Simulation summary

When Cd2ZnTe3 in No. 119 is calculated with GGA-PBE, the G_H is 16.01 GPa, the Hill Young's modulus E_H is 42.16 GPa, the elastic stiffness c11 is 63.37 GPa, the elastic stiffness c12 is 19.47 GPa and the elastic stiffness c13 is 31.57 GPa.
We ran EAM (force field) on PdPtNi2 in No. 10 and found that its G_H is 56.98 GPa, its Hill Young's modulus E_H is 155.9 GPa, its Poisson's ratio (Hill) is 0.368, its isotropic aggregate V_P is 4.491 km/s, its polycrystalline shear wave velocity is 2.050 km/s and its Debye temperature from elastic wave velocities is 293.9 K.
When ordered Mg0.75Zn0.25O in No. 123 is calculated with GGA-PBEsol, the G_H is 109.3 GPa, the Hill Young's modulus E_H is 269.1 GPa, the energy relative to the R-3m phase is -2.26 meV atom⁻¹, the Poisson's ratio (Hill) is 0.231 and the isotropic aggregate V_P is 8.387 km/s.
Measurements on unstrained GaSb (cubic, F-43m) find a Young's modulus of 76 GPa (298 K). Measurements on unstrained GaSb (sphalerite, F-43m) find a Poisson's ratio of 0.3. Measurements on unstrained GaSb (zincblende, F-43m) find a shear modulus of 35.4 GPa (isotropic polycrystal average). When gallium antimonide (GaSb) in No. 216 (keeping the InSb lattice) is calculated with GGA-PBEsol (remark: doubtful), the G_H is 22.96 GPa, the Hill Young's modulus E_H is 48.97 GPa, the elastic stiffness c11 is 43.47 GPa, the elastic stiffness c12 is 6.49 GPa, the elastic stiffness c44 is 26.55 GPa and the Poisson's ratio (Hill) is 0.066.
When ordered In0.5Al1.5S3 in No. 8 is calculated with MACE-MPA-0 (machine-learned potential), the G_H is 29.99 GPa, the Hill Young's modulus E_H is 78.88 GPa, the Poisson's ratio (Hill) is 0.315, the isotropic aggregate V_P is 5.957 km/s, the polycrystalline shear wave velocity is 3.095 km/s and the Debye temperature from elastic wave velocities is 376.3 K.
In the lab, Pd (Fm-3m) shows a Young's modulus of 112 GPa. In the lab, Pd (fcc, Fm-3m) shows a shear modulus of 43.6 GPa. When hcp palladium in No. 194 is calculated with EAM (force field), the G_H is 34.89 GPa, the Hill Young's modulus E_H is 98.72 GPa, the elastic stiffness c11 is 251.6 GPa, the elastic stiffness c12 is 185.1 GPa, the elastic stiffness c13 is 151.7 GPa and the elastic stiffness c33 is 254.2 GPa.
We ran SevenNet-l3i5 (machine-learned potential) on BaPbHf2O6 in No. 123 and found that its G_H is 87.26 GPa, its Hill Young's modulus E_H is 221.6 GPa, its elastic stiffness c11 is 307.6 GPa, its elastic stiffness c12 is 88.05 GPa, its elastic stiffness c13 is 85.17 GPa and its elastic stiffness c33 is 309.3 GPa.
We ran MACE-MPA-0 (machine-learned potential) on BaMgC2O6 in R-3m and found that its G_H is 32.31 GPa, its Hill Young's modulus E_H is 83.70 GPa, its elastic stiffness c11 is 173.9 GPa, its elastic stiffness c12 is 64.55 GPa, its elastic stiffness c13 is 32.86 GPa and its elastic stiffness c33 is 73.72 GPa.
Experimentally, NbP (I41md) has a C11 of 350 GPa (tetragonal non-centrosymmetric, single crystal, 77 K, ultrasound pulse-echo) and a C33 of 280 GPa (tetragonal, 1.8 K, ultrasound pulse-echo with density). We ran GGA-PBE on niobium phosphide (NbP) in No. 109 and found that its G_H is 106.7 GPa, its Hill Young's modulus E_H is 269.6 GPa, its elastic stiffness c11 is 332.6 GPa, its elastic stiffness c12 is 142.5 GPa, its elastic stiffness c13 is 129.2 GPa and its elastic stiffness c33 is 257.5 GPa.
We ran GGA-PBEsol on ordered Ga0.5Al0.5P in No. 156 and found that its G_H is 47.81 GPa, its Hill Young's modulus E_H is 121.0 GPa, its elastic stiffness c11 is 156.3 GPa, its elastic stiffness c12 is 57.16 GPa and its elastic stiffness c13 is 41.16 GPa.
When MnFePt2 in No. 47 is calculated with MACE-MPA-0 (machine-learned potential), the G_H is 71.03 GPa and the Hill Young's modulus E_H is 189.8 GPa.
When Al3NSb2 in I-4m2 is calculated with SevenNet-l3i5 (machine-learned potential) (remark: doubtful: it relaxed to a cell whose proportions differ from the given one's by over 8%), the G_H is 15.26 GPa, the Hill Young's modulus E_H is 42.44 GPa, the elastic stiffness c11 is 70.59 GPa, the elastic stiffness c12 is 51.90 GPa, the elastic stiffness c13 is 65.95 GPa and the elastic stiffness c33 is 108.3 GPa.
When Ta2MoCo9 in No. 160 is calculated with EAM (force field), the G_H is 55.46 GPa, the Hill Young's modulus E_H is 152.0 GPa, the elastic stiffness c11 is 277.4 GPa, the elastic stiffness c12 is 191.3 GPa, the elastic stiffness c13 is 125.5 GPa and the elastic stiffness c33 is 316.2 GPa.
When NaAg2 in Fd-3m is calculated with MACE-MPA-0 (machine-learned potential), the G_H is 19.99 GPa, the Hill Young's modulus E_H is 51.39 GPa, the elastic stiffness c11 is 59.01 GPa, the elastic stiffness c12 is 30.42 GPa, the elastic stiffness c44 is 25.02 GPa and the Poisson's ratio (Hill) is 0.286.
We ran PET-OMAD-S (machine-learned potential) on WMoN2 in P-3m1 and found that its G_H is 207.7 GPa, its Hill Young's modulus E_H is 522.2 GPa, its elastic stiffness c11 is 546.9 GPa, its elastic stiffness c12 is 250.6 GPa, its elastic stiffness c13 is 241.7 GPa and its elastic stiffness c33 is 682.8 GPa.
Experimentally, ZnS (P63mc) has a shear modulus of 33.3 GPa (single crystal) and a Young's modulus of 87.3 GPa (single crystal). We ran Stillinger-Weber (force field) on wurtzite ZnS in P63mc (started as wurtzite) and found that its G_H is 22.27 GPa, its Hill Young's modulus E_H is 61.13 GPa and its energy relative to the R3m phase is 0.00 meV atom⁻¹.
Experiment gives SiC (F-43m) a shear modulus of 191 GPa (β), a Young's modulus of 480 GPa (β (3C), single crystal, whiskers, along whisker axis), a Poisson's ratio of 0.21 (CVD, 99.9995% pure) and a microindentation hardness of 2500 kgf/mm², or 24.52 GPa (β, cubic). When 3C-silicon carbide in No. 216 is calculated with GGA-PBEsol, the G_H is 187.1 GPa, the Hill Young's modulus E_H is 437.8 GPa, the energy relative to the P63mc phase is 1.13 meV atom⁻¹, the Poisson's ratio (Hill) is 0.170 and the empirical-model Hv is 28.25 GPa.
We ran PET-OMAD-S (machine-learned potential) on Ag6ZnSn in Pmm2 and found that its G_H is 26.83 GPa and its Hill Young's modulus E_H is 73.76 GPa.
We ran rVV10 on silicon phosphide (SiP) in No. 12 and found that its G_H is 25.63 GPa and its Hill Young's modulus E_H is 62.57 GPa.
We ran PET-OMat-S (machine-learned potential) on PtCdPb in No. 74 and found that its G_H is 19.80 GPa, its Hill Young's modulus E_H is 54.03 GPa, its Poisson's ratio (Hill) is 0.364, its isotropic aggregate V_P is 2.711 km/s, its polycrystalline shear wave velocity is 1.253 km/s and its Debye temperature from elastic wave velocities is 148.7 K.
When HfNbTi2O8 in Cmmm is calculated with SevenNet-l3i5 (machine-learned potential), the G_H is 85.75 GPa and the Hill Young's modulus E_H is 225.6 GPa.
We ran PET-OMat-S (machine-learned potential) on ordered Ga0.25Sc0.75N in No. 215 and found that its G_H is 50.61 GPa, its Hill Young's modulus E_H is 135.9 GPa, its elastic stiffness c11 is 186.8 GPa, its elastic stiffness c12 is 122.3 GPa, its elastic stiffness c44 is 68.46 GPa and its Poisson's ratio (Hill) is 0.343.
When CuZnO2 in No. 115 is calculated with SevenNet-l3i5 (machine-learned potential), the G_H is 18.44 GPa, the Hill Young's modulus E_H is 52.75 GPa, the elastic stiffness c11 is 161.8 GPa, the elastic stiffness c12 is 100.5 GPa, the elastic stiffness c13 is 121.5 GPa and the elastic stiffness c33 is 130.9 GPa.
When KLaSn2Se6 in No. 123 is calculated with PET-OMat-S (machine-learned potential), the G_H is 7.62 GPa, the Hill Young's modulus E_H is 21.57 GPa, the elastic stiffness c11 is 50.23 GPa, the elastic stiffness c12 is 48.39 GPa, the elastic stiffness c13 is 28.55 GPa and the elastic stiffness c33 is 75.06 GPa.